Simulation summary

Formula & Space group & System & Functional & Result & observed \\
\hline
TaW4GeSi9 & I4mm & +1% biaxial strain in the (001) plane & PBE & a-axis lattice constant 3.282 Å; c-axis length 39.78 Å; density 9.624 g/cm^3; average nearest-neighbour interatomic distance 2.622 Å; shortest Ta–X distance (X in the first shell) 2.683 Å; distance from tantalum to the furthest atom in its first coordination sphere 2.694 Å & - \\
Ba3HfTi2O9 & P4mm & -1% uniaxial strain along [001] & PBE & a-axis lattice constant 4.098 Å; c-axis length 12.21 Å; density 6.727 g/cm^3; average nearest-neighbour interatomic distance 2.165 Å; shortest Hf–X distance (X in the first shell) 2.052 Å; distance from hafnium to the furthest atom in its first coordination sphere 2.229 Å & - \\
C5 Ta3 Ti2 & No. 12 & - & PBE & a-axis lattice constant 9.881 Å; b-axis lattice constant 4.437 Å; c-axis length 6.988 Å; density 10.70 g/cm^3; average nearest-neighbour interatomic distance 2.190 Å; conventional-cell β 135.0 degrees & - \\
CuPt-ordered In0.5Ga0.5Sb & - & (0001) biaxial strain, ε = -0.75% & PBEsol & a-axis lattice constant 4.433 Å; c-axis length 22.04 Å; density 5.685 g/cm^3; average nearest-neighbour interatomic distance 2.687 Å; shortest In–X distance (X in the first shell) 2.767 Å; distance from indium to the furthest atom in its first coordination sphere 2.816 Å & - \\
Co4 Ni1 Si10 & No. 12 & uniaxial strain ε = +0.8% along [001] & PBE & a-axis lattice constant 12.56 Å; b-axis lattice constant 3.784 Å; c-axis length 9.319 Å; density 4.930 g/cm^3; average nearest-neighbour interatomic distance 2.313 Å; shortest Si–X distance (X in the first shell) 2.300 Å & - \\
Ge2 N4 Sn1 Zn1 & No. 8 & - & PBEsol & a-axis lattice constant 8.967 Å; b-axis lattice constant 5.595 Å; c-axis length 5.123 Å; density 6.000 g/cm^3; average nearest-neighbour interatomic distance 1.899 Å; conventional-cell β 123.9 degrees & - \\
Nb1 S2 Se2 W1 & - & free-standing 2D crystal, uniaxial strain εxx = -1%, x ∥ shortest lattice vector & PBEsol & a-axis lattice constant 3.262 Å; b-axis lattice constant 5.731 Å; average nearest-neighbour interatomic distance 2.451 Å; vertical distance between the top and bottom atoms 3.257 Å; shortest W–X distance (X in the first shell) 2.399 Å; distance from tungsten to the furthest atom in its first coordination sphere 2.537 Å & - \\
Co1 Cu1 & No. 187 & (11-20) biaxial strain, ε = -2.4% & PBEsol & a-axis lattice constant 2.431 Å; c-axis length 4.070 Å; density 9.532 g/cm^3; average nearest-neighbour interatomic distance 2.431 Å; shortest Cu–X distance (X in the first shell) 2.431 Å; distance from copper to the furthest atom in its first coordination sphere 2.522 Å & - \\
SrGa2 & P6/mmm & - & r2SCAN & a-axis lattice constant 4.308 Å; c-axis length 4.790 Å; density 4.899 g/cm^3; average nearest-neighbour interatomic distance 2.809 Å & a = 4.348, c = 4.736 Å (Guinier powder XRD) \\
ordered SnPtS2Te1.5Se0.5 & - & free-standing 2D crystal & PBEsol & a-axis lattice constant 7.462 Å; b-axis lattice constant 12.92 Å; average nearest-neighbour interatomic distance 2.516 Å; vertical distance between the top and bottom atoms 3.615 Å & - \\
ReSSe & P63mc & - & PBE+D3(BJ) & a-axis lattice constant 3.134 Å; c-axis length 12.62 Å; density 9.193 g/cm^3; average nearest-neighbour interatomic distance 2.437 Å & - \\
TiTa & Cmmm & -1.5% uniaxial strain along [100] & PBEsol & a-axis lattice constant 3.185 Å; b-axis lattice constant 4.621 Å; c-axis length 4.613 Å; density 11.20 g/cm^3; average nearest-neighbour interatomic distance 2.803 Å; shortest Ta–X distance (X in the first shell) 2.803 Å & - \\
Zr2TaNbSi4 & P2/m & +2% biaxial strain in the (100) plane & r2SCAN & a-axis lattice constant 6.306 Å; b-axis lattice constant 3.784 Å; c-axis length 6.587 Å; density 6.404 g/cm^3; average nearest-neighbour interatomic distance 2.617 Å; shortest Si–X distance (X in the first shell) 2.590 Å & - \\
ordered Cd0.5Zn0.5Se & No. 160 & - & PBEsol & a-axis lattice constant 4.132 Å; c-axis length 20.45 Å; density 5.533 g/cm^3; average nearest-neighbour interatomic distance 2.490 Å; shortest Zn–X distance (X in the first shell) 2.433 Å; distance from zinc to the furthest atom in its first coordination sphere 2.495 Å & - \\
ordered AlP0.75As0.25 & No. 38 & (001) biaxial strain, ε = -1% & PBE & a-axis lattice constant 3.893 Å; b-axis lattice constant 7.786 Å; c-axis length 11.23 Å; density 2.691 g/cm^3; average nearest-neighbour interatomic distance 2.387 Å; shortest Al–X distance (X in the first shell) 2.372 Å & - \\
GeSi9 & R3m & -1.6% uniaxial strain along [0001] & PBEsol & a-axis lattice constant 3.871 Å; c-axis length 46.47 Å; density 2.688 g/cm^3; average nearest-neighbour interatomic distance 2.339 Å; shortest Ge–X distance (X in the first shell) 2.372 Å; distance from germanium to the furthest atom in its first coordination sphere 2.378 Å & - \\
TlIn3SbBi3 & Amm2 & +3% biaxial strain in the (001) plane & PBE & a-axis lattice constant 5.118 Å; b-axis lattice constant 10.31 Å; c-axis length 9.529 Å; density 8.573 g/cm^3; average nearest-neighbour interatomic distance 3.182 Å; shortest Sb–X distance (X in the first shell) 3.233 Å & - \\
Ca3 Ge1 S1 & No. 74 & uniaxial strain ε = -1.5% along [010] & r2SCAN & a-axis lattice constant 7.295 Å; b-axis lattice constant 10.58 Å; c-axis length 7.302 Å; density 2.651 g/cm^3; average nearest-neighbour interatomic distance 2.765 Å; shortest Ca–X distance (X in the first shell) 2.702 Å & - \\
YGa2AlN4 & Pm & - & PBEsol & a-axis lattice constant 5.198 Å; b-axis lattice constant 3.304 Å; c-axis length 5.853 Å; density 5.144 g/cm^3; average nearest-neighbour interatomic distance 1.942 Å; conventional-cell β 90.98 degrees & - \\
2H-tungsten disulfide & - & - & rVV10 & a-axis lattice constant 3.214 Å; c-axis length 12.48 Å; density 7.376 g/cm^3; average nearest-neighbour interatomic distance 2.440 Å & a = 3.18 Å (tungstenite), density = 7.75 g/cm³ (tungstenite) \\
ordered CuS0.5Se0.5 & No. 156 & (0001) biaxial strain, ε = -2.25% & PBEsol & a-axis lattice constant 3.721 Å; c-axis length 17.10 Å; density 5.786 g/cm^3; average nearest-neighbour interatomic distance 2.258 Å; shortest S–X distance (X in the first shell) 2.120 Å; distance from sulfur to the furthest atom in its first coordination sphere 2.283 Å & - \\
In4AlAs5 & Cm & -1.5% uniaxial strain along [010] & PBEsol & a-axis lattice constant 14.10 Å; b-axis lattice constant 4.186 Å; c-axis length 10.43 Å; density 5.319 g/cm^3; average nearest-neighbour interatomic distance 2.559 Å; shortest In–X distance (X in the first shell) 2.615 Å & - \\
B6 Dy2 Ni3 & No. 65 & - & PBE & a-axis lattice constant 7.713 Å; b-axis lattice constant 8.647 Å; c-axis length 3.472 Å & - \\
GaSb & - & sheet & PBE & a-axis lattice constant 4.456 Å; average nearest-neighbour interatomic distance 2.573 Å; vertical distance between the top and bottom atoms 0.000 Å & - \\
Ni1 Ru3 Y2 & No. 166 & (11-20) biaxial strain, ε = +2% & PBEsol & a-axis lattice constant 5.233 Å; c-axis length 13.10 Å; density 8.845 g/cm^3; average nearest-neighbour interatomic distance 2.722 Å; shortest Ni–X distance (X in the first shell) 2.637 Å; distance from nickel to the furthest atom in its first coordination sphere 2.663 Å & - \\
ordered MnHg0.5Cd0.5 & No. 225 & - & PBE & a-axis lattice constant 6.586 Å; density 9.830 g/cm^3; average nearest-neighbour interatomic distance 2.852 Å; shortest Mn–X distance (X in the first shell) 2.852 Å; distance from manganese to the furthest atom in its first coordination sphere 2.852 Å & - \\
Fe1 Ir2 Mn1 O6 & No. 12 & - & PBE+U & a-axis lattice constant 10.79 Å; b-axis lattice constant 6.091 Å; c-axis length 3.873 Å; conventional-cell β 108.7 degrees & - \\
GeSi2N4 & R3m & at 10 GPa & LDA & a-axis lattice constant 5.492 Å; c-axis length 13.53 Å; density 5.211 g/cm^3; average nearest-neighbour interatomic distance 1.815 Å; shortest Ge–X distance (X in the first shell) 1.819 Å; distance from germanium to the furthest atom in its first coordination sphere 1.940 Å & - \\
Co3 Mn1 & No. 123 & - & PBEsol & a-axis lattice constant 2.781 Å; c-axis length 5.712 Å; density 8.713 g/cm^3; average nearest-neighbour interatomic distance 2.421 Å; shortest Co–X distance (X in the first shell) 2.412 Å; distance from cobalt to the furthest atom in its first coordination sphere 2.448 Å & - \\
monoclinic aluminum niobate & - & uniaxial strain ε = +0.5% along [100] & PBE & a-axis lattice constant 12.31 Å; b-axis lattice constant 3.783 Å; c-axis length 6.532 Å; density 4.221 g/cm^3; average nearest-neighbour interatomic distance 1.871 Å; shortest Al–X distance (X in the first shell) 1.867 Å & AlNbO4 (C2/m): a = 12.156, b = 3.735, c = 6.489 Å (X-ray powder diffraction, on the paper's own axes) \\
C49 hafnium digermanide & - & (001) biaxial strain, ε = -0.5% & r2SCAN & a-axis lattice constant 3.766 Å; b-axis lattice constant 14.92 Å; c-axis length 3.757 Å; density 10.19 g/cm^3; average nearest-neighbour interatomic distance 2.664 Å; shortest Ge–X distance (X in the first shell) 2.582 Å & HfGe2 (Cmcm): a = 3.793 Å (polycrystal, powder X-ray diffraction, on the paper's own axes) \\
Mn3FeGe4 & R3 & - & PBE & a-axis lattice constant 6.713 Å; c-axis length 8.184 Å; density 7.973 g/cm^3; average nearest-neighbour interatomic distance 2.408 Å; shortest Mn–X distance (X in the first shell) 2.419 Å; distance from manganese to the furthest atom in its first coordination sphere 2.925 Å & - \\